According to LDA, HfZr<sub>2</sub>NiSi<sub>4</sub> (space group Pm) (-2.25% equibiaxial strain in (010)) has a mean density of states in a window of roughly ±0.2 eV centred on E<sub>F</sub> of 0.501 states/eV per atom.
At the AM05 level, CsCl-type TiAu (at a pressure of 5 GPa) shows a mean density of states in a window of roughly ±0.2 eV centred on E<sub>F</sub> of 1.673 states/eV per atom, a Fermi-surface average of v<sub>F</sub> of 2.722 10⁵ m/s and a maximum site-projected spin moment of 0.000 μ_B. As measured, TiAu (Pmma) has an ordered moment of 0.15 μB (for Ti, at 2 K, by neutron diffraction, on a polycrystal).
According to rVV10, NiTaNb<sub>2</sub>W<sub>4</sub> (space group C2/m) has a mean density of states in a window of roughly ±0.2 eV centred on E<sub>F</sub> of 0.827 states/eV per atom.
According to v2-sregTM, HfZrTaTe<sub>6</sub> (space group Cm) has a mean density of states in a window of roughly ±0.2 eV centred on E<sub>F</sub> of 0.454 states/eV per atom.
According to HSE06, SrPd<sub>5</sub>Ga<sub>2</sub> (space group Immm) (+1.2% equibiaxial strain in (100)) has a mean density of states in a window of roughly ±0.2 eV centred on E<sub>F</sub> of 0.244 states/eV per atom, a strain energy of 2.619 meV atom⁻¹ and an avg. in-plane stress (+ = tension) of 1.825 GPa.
At the LDA (VWN) level, TiNbCo4Ag2 (space group P-4m2) shows a mean density of states in a window of roughly ±0.2 eV centred on E<sub>F</sub> of 0.712 states/eV per atom, a spin polarisation of the electronic states near the Fermi level of -41.24 % and a maximum site-projected spin moment of 0.265 μ_B.
According to LDA+SOC, Sr<sub>2</sub>Pd<sub>3</sub>AgBi<sub>4</sub> (space group P-4m2) has a mean density of states in a window of roughly ±0.2 eV centred on E<sub>F</sub> of 0.420 states/eV per atom.
According to r²SCAN+rVV10, Cd3MgO (space group Pm-3m) has a mean density of states in a window of roughly ±0.2 eV centred on E<sub>F</sub> of 0.333 states/eV per atom.